DFT results

compound; symmetry; theory; volume [Å³/atom]; observed
CsCl-type CsI; Pm-3m; LAK; 49.3; volume 47.62 Å³/atom (diffraction)
antiferroelectric orthorhombic sodium niobate; Pbcm; DFT (PBE); 12.3; volume 11.88 Å³/atom (diffraction)